potassium bismuth hafnium oxide (KBiHf2O6) (space group #38), +1.6% equibiaxial strain in (001) by PET-OMAD-S (machine-learned potential) -> average volume per atom 14 A^3/atom
10H-SiC (space group #156) by PET-OMAD-S (machine-learned potential) -> average volume per atom 10 A^3/atom; vs experiment: volume = 10.34 Å³/atom (diffraction)